First-principles data

S$_3$SeTaW (P3m1) by r²SCAN (remark: doubtful: it includes the strain energy of another functional's geometry) => ΔH$_f$ -0.95 eV/atom
CoF$_4$K (Amm2) by PBE+U => a 3.942 Å, b-axis length 15.81 Å, unit cell dimension c 9.062 Å
Ga$_2$HgO$_6$Pb$_2$ (R$\bar{3}$m) by GGA-PBEsol (remark: doubtful) => hole effective mass (harmonic mean over directions) 1.994 m_e
cubic BaO$_3$Sn (Pm$\bar{3}$m), started as Amm2 by GGA-PBEsol => cell volume per atom 14.1 A^3/atom; vs experiment: volume = 13.87 Å³/atom (diffraction)